## Na2Be4B4O11 (space group P1, No. 1)
r²SCAN0 results
calculated electronic band gap: 7.98 eV

## LuCo3B2 (space group P6/mmm)
r²SCANh results
Debye temperature θD: 562 K
observed: Debye temperature = 476 K (calorimetric, specific heat)

## beryl (Be3Al2Si6O18)
revPBE+D3 results
electronic part of the relative permittivity (εel): 2.52

## rock-salt NaF (space group Fm-3m), on the r2SCAN+rVV10 structure
DFT-r2SCAN results
electronic part of the relative permittivity (εel): 1.82
observed: electronic permittivity = 1.74 (NaCl structure, square of refractive index)

## orthorhombic CuGeO3 (space group Pmma)
HSEsol results
lattice parameter a: 8.539 Å
b lattice parameter: 2.926 Å
lattice constant c: 4.814 Å
observed: a = 8.475, b = 2.943, c = 4.802 Å (on the paper's own axes)

## orthorhombic molybdenum(VI) oxide
DFT-HSE06 results
remark: it relaxed far from the starting structure; the highest polar mode's
νTO(Γ): 1103 cm-1

## intermetallic Pd2Ga (space group Pnma, No. 62)
optB88-vdW results
atomic volume: 15.1 Å³/atom
observed: volume = 14.43 Å³/atom (295 K, diffraction)

## uranium tetraboride (UB4) (space group P4/mbm, No. 127)
PBE+D3 results
atomic volume: 9.5 Å³/atom
observed: volume = 9.96 Å³/atom (diffraction)

## wurtzite magnesium telluride
r²SCAN+rVV10, corrected for spin-orbit coupling results
calculated electronic band gap: 2.90 eV
observed: band gap = 3.49 eV (β, wurtzite, direct)

## L12 Au3Pd
vdW-DF3-opt2 results
heat of formation: -0.07 eV/atom
observed: Au3Pd (alloy, Fm-3m): formation enthalpy = -32 kJ/mol (298 K, direct reaction calorimetry)

## bixbyite indium(III) oxide (space group Ia-3, No. 206)
BEEF-vdW results
atomic volume: 13.8 Å³/atom
observed: volume = 12.94 Å³/atom (diffraction)

## filled skutterudite Fe4PrP12
HSE06+D3 results
shear modulus of a randomly oriented polycrystal: 144 GPa
Young's modulus (isotropic average): 343 GPa
isotropic transverse contraction ratio: 0.194
C11: 393 GPa
C12: 84.4 GPa
C13: 84.4 GPa

## cubic perovskite potassium manganese fluoride
PBE+D3 results
local spin moment on Mn: 4.12 μ_B
observed: ordered moment = 5.1 μB (perovskite, for Mn, neutron diffraction)

## Mn2Ti Laves phase
DFT (LDA) results
heat of formation: -0.27 eV/atom
observed: formation enthalpy = -87 kJ/mol (give or take 0.023, at 298 K, by drop calorimetry)

## lithium aluminum oxide (LiAlO2) (space group P41212, No. 92)
DFT-r2SCAN results
cohesive energy (Ec): 5.67 eV/atom

## orthorhombic tin monoselenide (space group Pnma, No. 62)
PBE+D3 results
atomic volume: 26.2 Å³/atom
observed: SnSe (Fm-3m): volume = 27.27 Å³/atom (diffraction)

## gadolinium gallium garnet (Gd3Ga5O12)
HSEsol results
lattice parameter a: 12.275 Å
observed: a = 12.377 Å

## VAlTe2O8 (space group P21/c, No. 14)
r²SCAN+D4 results
heat of formation: -2.01 eV/atom

## Tl2BiP2S7 (space group C2/c)
r²SCANh results
calculated electronic band gap: 2.97 eV

## strontium cadmium antimonide SrCd2Sb2 (space group P-3m1, No. 164)
DFT-PBEsol results
heat of formation: -0.51 eV/atom

## barium iron selenide BaFe2Se3 (space group Pnma, No. 62)
DFT-PBEsol results
lattice parameter a: 11.418 Å
b lattice parameter: 5.302 Å
lattice constant c: 8.890 Å
observed: a = 11.883, b = 5.414, c = 9.141 Å (5 K, diffraction, on the paper's own axes)

## cristobalite-type BPO4 (space group I-4)
DFT-PBE results
lattice parameter a: 4.435 Å
lattice constant c: 6.708 Å
observed: a = 4.341, c = 6.653 Å (H0_7)

## CuCaP2O7 (space group P21/c, No. 14)
r²SCAN+rVV10 results
cohesive energy (Ec): 5.50 eV/atom

## spinel CdTm2S4, structure relaxed at the r²SCAN level
PBE0 results
remark: 4f levels left out
calculated electronic band gap: 2.82 eV
observed: band gap = 2.4 eV (spinel)